According to DFT-HSE06, InB$_4$P$_3$As$_2$ (I$\bar{4}$m2) has an electronic density of states near the Fermi level (within about 0.2 eV) of 0.145 states/eV per atom. According to DFT-HSE06, B19 TiAu (Pmma) (-3% biaxial strain in the (100) plane, other dimensions held) has an electronic density of states near the Fermi level (within about 0.2 eV) of 0.499 states/eV per atom, a DOS spin polarization near E$_F$ of -11.09 %, a largest atomic spin magnetic moment of 1.076 μ_B, a strain energy of 36.72 meV/atom and an average in-plane stress (tensile positive) of -12.59 GPa. Measurements on unstrained TiAu (orthorhombic Pmma) find an ordered moment of 0.15 μB (for Ti, neutron diffraction). At the rev-vdW-DF2 level, rhodium (I4/mmm) shows an electronic density of states near the Fermi level (within about 0.2 eV) of 1.540 states/eV per atom and an avg. Fermi velocity v$_F$ of 5.150 10⁵ m/s. According to HSEsol, HfV$_3$Ru$_4$ (P4/mmm) has an electronic density of states near the Fermi level (within about 0.2 eV) of 0.329 states/eV per atom, a DOS spin polarization near E$_F$ of 50.62 % and a largest atomic spin magnetic moment of 2.018 μ_B. At the DFT-PBEsol level, NbMoCo2 (Cmmm) shows an electronic density of states near the Fermi level (within about 0.2 eV) of 0.951 states/eV per atom, an avg. Fermi velocity v$_F$ of 4.148 10⁵ m/s, a polycrystalline shear modulus in the Voigt-Reuss-Hill approximation of 82.44 GPa, a VRH Young's modulus of 223.0 GPa, a directionally averaged bare plasma frequency of 6.706 eV and a (ρλ)_avg over directions of 5.671 10⁻¹⁶ Ω m². At the DFT-r2SCAN level, ZrW$_2$N$_3$ (Cm) shows an electronic density of states near the Fermi level (within about 0.2 eV) of 0.312 states/eV per atom, a directionally averaged bare plasma frequency of 3.849 eV and a (ρλ)_avg over directions of 16.25 10⁻¹⁶ Ω m². At the DFT-r2SCAN level, Zr$_4$N (Pm$\bar{3}$m) shows an electronic density of states near the Fermi level (within about 0.2 eV) of 0.794 states/eV per atom, a polycrystalline shear modulus in the Voigt-Reuss-Hill approximation of 72.98 GPa, a VRH Young's modulus of 185.9 GPa, an elastic stiffness constant C$_{11}$ of 208.0 GPa, an elastic stiffness constant C$_{12}$ of 101.7 GPa and an elastic stiffness constant C$_{44}$ of 90.21 GPa. According to DFT-PBEsol, TiAuB (Cmcm) (same cell size and shape as TiCuB) has an electronic density of states near the Fermi level (within about 0.2 eV) of 0.303 states/eV per atom. According to r²SCAN-L, L12 zirconium trialuminide has an electronic density of states near the Fermi level (within about 0.2 eV) of 0.461 states/eV per atom and an avg. Fermi velocity v$_F$ of 7.077 10⁵ m/s. At the v2-sregTM level, ordered LaIn$_{0.5}$Al$_{0.5}$ (P4/mmm) shows an electronic density of states near the Fermi level (within about 0.2 eV) of 0.473 states/eV per atom and an avg. Fermi velocity v$_F$ of 3.563 10⁵ m/s. According to SCAN+rVV10, Sc$_3$ZnAl$_2$ (P4/mmm) ((110) biaxial strain, ε = -1.5%) has an electronic density of states near the Fermi level (within about 0.2 eV) of 0.514 states/eV per atom, a strain energy of 7.647 meV/atom and an average in-plane stress (tensile positive) of -3.409 GPa. According to r²SCAN+rVV10, Co4N (Pm-3m) has an electronic density of states near the Fermi level (within about 0.2 eV) of 0.970 states/eV per atom, a DOS spin polarization near E$_F$ of -79.57 % and a largest atomic spin magnetic moment of 2.098 μ_B. In the lab, Co4N (Pm-3m) shows an ordered moment of 1.48 μB (film, for Co, 300 K, XMCD).